At the MACE-MPA-0 (machine-learned potential) level, TiNb₃C₄ (space group Cmmm) (remark: without LO-TO splitting) shows a top zone-centre optical mode of 709 cm^-1.
At the DFT (r2SCAN) level, rhombohedral BaBiO3 (space group R-3) (+1.5% biaxial strain in the (11-20) plane) (remark: doubtful: the cells may differ in a second way, such as a distortion that only some of them made, so their differences needn't come from the stated change; without LO-TO splitting) shows a top zone-centre optical mode of 510 cm^-1. As measured, unstrained BaBiO3 (breathing-distorted perovskite, C2/m) has a highest zone-centre phonon of 565 cm⁻¹ (Raman scattering).
At the DFT (PBEsol) level, CdKSbCl₆ (space group P312) (-2% biaxial strain in the (0001) plane) (remark: without LO-TO splitting) shows a top zone-centre optical mode of 249 cm^-1.
At the DFT (r2SCAN) level, TiK₂Br₄Cl₂ (space group I4/mmm) (remark: without LO-TO splitting) shows a top zone-centre optical mode of 355 cm^-1.
At the DFT (r2SCAN) level, ordered FrMnBr₀.₅Cl₂.₅ (space group Amm2) (+1.6% uniaxial strain along [100]) (remark: not the ground state; without LO-TO splitting) shows a top zone-centre optical mode of 265 cm^-1.
At the PET-OMat-S (machine-learned potential) level, WAs₂ (space group C2/m) (+1% uniaxial strain along [010]) (remark: without LO-TO splitting) shows a top zone-centre optical mode of 291 cm^-1.
At the DFT (PBEsol) level, InSb₃N₂As₂ (space group P3m1) (remark: doubtful: it relaxed to a cell whose proportions differ from the given one's by over 8%; without LO-TO splitting) shows a top zone-centre optical mode of 534 cm^-1.
According to r²SCAN+D3(BJ), PtSnHfS₆ (space group P3m1) (remark: without LO-TO splitting) has a top zone-centre optical mode of 368 cm^-1.
According to r²SCAN+D3(BJ), Hf₃Ba₄O₁₀ (space group I4/mmm) (at 2 GPa) (remark: without LO-TO splitting) has a top zone-centre optical mode of 732 cm^-1.
According to rVV10, Ge2S3Se (space group Pm) (+2% biaxial strain in the (100) plane, other dimensions held) (remark: without LO-TO splitting) has a top zone-centre optical mode of 329 cm^-1.
At the DFT (LDA) level, AuCaSrP (space group F-43m) (remark: without LO-TO splitting) shows a top zone-centre optical mode of 172 cm^-1.
At the DFT (PBEsol) level, scheelite-type WPbO₄ (started as C2/c) (remark: without LO-TO splitting) shows a top zone-centre optical mode of 899 cm^-1. Experiment gives WPbO4 (I41/a) a highest zone-centre phonon of 906 cm⁻¹ (scheelite, 300 K, Raman scattering).
At the DFT (r2SCAN) level, cubic Ti₂MgO₄ (remark: without LO-TO splitting) shows a top zone-centre optical mode of 648 cm^-1.
According to DFT (PBEsol), MgCaSeS (space group Amm2) (-3.6% uniaxial strain along [010]) (remark: without LO-TO splitting) has a top zone-centre optical mode of 354 cm^-1.
At the PET-OMat-S (machine-learned potential) level, Al₃Ti₃Si₂C₄ (space group P-3m1) (remark: without LO-TO splitting) shows a top zone-centre optical mode of 698 cm^-1.
At the vdW-DF-C09 level, IrTi (space group Cmmm) (remark: without LO-TO splitting) shows a top zone-centre optical mode of 307 cm^-1.
According to DFT (r2SCAN), GaSc₂YN₄ (space group Cmmm) (-2.4% biaxial strain in the (001) plane, other dimensions held) (remark: without LO-TO splitting) has a top zone-centre optical mode of 662 cm^-1.
At the DFT (r2SCAN) level, ordered ZnSn₀.₅Si₀.₅N₂ (space group I-4) (-2% biaxial strain in the (001) plane) (remark: without LO-TO splitting) shows a top zone-centre optical mode of 813 cm^-1.
According to DFT (PBEsol), ordered ZrIn₀.₅Al₀.₅ (space group P4/mmm) (-0.5% biaxial strain in the (100) plane) (remark: without LO-TO splitting) has a top zone-centre optical mode of 311 cm^-1.
At the DFT (PBEsol) level, ZnMg₂O₃ (space group P-6m2) (remark: without LO-TO splitting) shows a top zone-centre optical mode of 583 cm^-1.
According to DFT (PBEsol), HfIn₂Cl₂Br₄ (space group C2/m) (remark: without LO-TO splitting) has a top zone-centre optical mode of 297 cm^-1.
At the r²SCAN+D3(BJ)-ATM level, Rb₂H₂Te (space group C2/c) (remark: without LO-TO splitting) shows a top zone-centre optical mode of 4278 cm^-1.
At the SevenNet-l3i5 (machine-learned potential) level, Ti3TaSi2 (space group Cmmm) (remark: without LO-TO splitting) shows a top zone-centre optical mode of 322 cm^-1.
At the hybrid DFT (HSE06) level, ordered PbS₀.₄Se₀.₄Te₀.₂ (space group R3m) (+1% uniaxial strain along [0001]) (remark: without LO-TO splitting) shows a top zone-centre optical mode of 223 cm^-1.